First-principles data

1. Au<sub>2</sub>CoGeS<sub>4</sub> in Pmn2<sub>1</sub>, collinear AFM, moments changing sign from one (001) plane to the next: HSE06 calculated lowest direct bandgap 1.830 eV, largest on-site spin moment 2.534 Bohr magnetons
2. LaF2I in R-3m, +3% biaxial strain in the (0001) plane, other dimensions held: EV93 calculated lowest direct bandgap 2.921 eV
3. 4H-ZnS, +2% [0001] uniaxial strain: HSE06@PBE calculated lowest direct bandgap 3.304 eV; vs experiment: unstrained ZnS (4H, P63mc): band gap 3.85 eV
4. ZrGeO4 in I41/amd: HSE06 calculated lowest direct bandgap 6.247 eV
5. MgSn<sub>3</sub>C<sub>4</sub>N<sub>8</sub> in R-3m: PBEsol calculated lowest direct bandgap 1.907 eV
6. La<sub>2</sub>Y<sub>3</sub>ScSe<sub>9</sub> in P3m1: HSE06 calculated lowest direct bandgap 2.034 eV
7. TiSn<sub>3</sub>S<sub>7</sub>Se in R3m, -2% [0001] uniaxial strain: GW (G₀W₀@HSE06) calculated lowest direct bandgap 1.552 eV
8. chalcopyrite CuInTe<sub>2</sub>, ε<sub>biax</sub> = +2% in the (001) plane, all other strains zero: r2SCAN0 calculated lowest direct bandgap 1.709 eV; vs experiment: unstrained CuInTe2 (I-42d): band gap 1.06 eV
9. Rb<sub>6</sub>O<sub>2</sub>ClBr in Cmmm: HSE06 calculated lowest direct bandgap 1.736 eV
10. CdCO<sub>3</sub> in R-3c, in the ZnCO<sub>3</sub> lattice: AM05 calculated lowest direct bandgap 4.410 eV
11. Al<sub>5</sub>GaP<sub>5</sub>As in Pmm2, [001]–[010] shear strain: +4.5%: HSE06 calculated lowest direct bandgap 2.008 eV, orientationally averaged effective hole mass (harmonic average) 0.329 mₑ, E<sub>strain</sub> 8.531 meV per atom, tangential stress 2.908 GPa
12. tetragonal Mg2LiAlSe4 in I-42m, No. 121: PBE0 calculated lowest direct bandgap 4.511 eV